DFT results

Compound  Symmetry  Case  Theory  Remark  Result  lab value
FeCo3Pt  P21/m  -  mBEEF  -  net moment 1.78 μB per atom  -
GeCl3  R-3  -  HSE06+D3  -  lattice constant a 6.480 Å; lattice constant c 21.78 Å; density 2.251 g/cm³; mean distance to the nearest neighbour 2.122 Å; shortest distance from Ge to its first shell of neighbours 2.122 Å; longest distance from Ge to its first shell of neighbours 2.122 Å  -
Rb2InBiBr6  R3  -  GGA-PBEsol  -  volume 38.8 Å³ per atom  -
Ti3MnFe2  P4/mmm  -  optB88-vdW  doubtful  density of states within about 0.2 eV of the Fermi level 0.631 states/eV per atom; largest spin moment on one atom 0.308 μB  -
IrTe6I3  R-3c  -  rev-vdW-DF2  -  volume 34.4 Å³ per atom  -
Ti2W2CoPt3Si8  C2/m  -  GGA-PBEsol  -  volume 14.1 Å³ per atom  -
Sc3Ru2Ga  P4/mmm  -  r²SCAN  -  energy of formation -0.70 eV per atom  -
ordered In0.5Ga0.5Sb  Cmmm  -  GGA-PBEsol  -  volume 24.3 Å³ per atom  -
Sc3MoN4  P2/c  -  HSE  -  theoretical band gap 0.00 eV  -
Ta5Mn4Fe  P4/mmm  -  PET-OMat-S (machine-learned potential)  without LO-TO splitting  top optical phonon 286 cm⁻¹  -
Ga2AlAs2Bi  P3m1  -  WC  -  energy of formation -0.15 eV per atom  -
gold trichloride (AuCl3)  P21/c  biaxially strained by +2% in the (001) plane  r2SCAN+D3(BJ)  -  mean electron mass 2.07 electron masses  -
Rb3RhH6  Fm-3m  at a pressure of 3 GPa  HSE  -  theoretical band gap 4.84 eV  -
SrLa2ZrO6  R-3  -  r²SCAN  -  density 5.712 g/cm³; mean distance to the nearest neighbour 2.198 Å; lattice constant a 6.146 Å; lattice constant c 14.73 Å; mean distance from the Zr site to its 6 nearest neighbours 2.113 Å  -
Ta2Sn  I4/mmm  -  HSE  -  bulk modulus 181 GPa  -
copper gallium oxide (CuGaO2)  Pna21  -  r²SCAN  -  lattice constant a 5.351 Å; lattice constant b 6.493 Å; lattice constant c 5.443 Å; density 5.805 g/cm³; mean distance to the nearest neighbour 1.884 Å; shortest distance from O to its first shell of neighbours 1.852 Å  a = 5.46, b = 6.61, c = 5.274 Å (293 K, diffraction, on the paper's own axes); CuGaO2 (R-3m): density 6.034 g/cm³ (X-ray)
ordered InAs0.2Sb0.8  R3m  biaxially strained by +4.5% in the (0001) plane  r²SCAN  -  volume 36.1 Å³ per atom  -
MgCuZn2Se4  I-42m  under uniaxial strain of +1% in the [100] direction  r²SCAN  doubtful: the average over energy may be far from the value at the Fermi level itself, and can even change the other way  density of states within about 0.2 eV of the Fermi level 0.656 states/eV per atom  -
Ni3P2  P4/mbm  at a pressure of 6 GPa  r²SCAN  -  density of states within about 0.2 eV of the Fermi level 0.254 states/eV per atom  -
Ni4AgAl3  P4/mmm  -  PET-OMat-S (machine-learned potential)  -  bulk modulus 154 GPa  -
BaCaSc4O8  F-43m  -  r²SCAN  -  energy of formation -3.60 eV per atom  -
RbKHgSb  P-3m1  -  WC  doubtful: it includes the strain energy of another functional's geometry  energy relative to the P-6m2 structure -3.71 meV/atom  -
CoAl6Ge2  P-6  -  MACE-MPA-0 (machine-learned potential)  -  energy of formation -0.08 eV per atom  -
Cs2NiTeO6  P-3m1  -  GGA-PBEsol  -  bulk modulus 36 GPa  -